Simulation summary

Within PBEsol, InN (space group F-43m) (+1.6% biaxial strain in the (001) plane, other dimensions held) (remark: without LO-TO splitting) is found to have a highest Γ-point phonon frequency of 431 cm-1. Experimentally, InN (F-43m) has a highest zone-centre phonon of 457 cm⁻¹ (film, Raman scattering).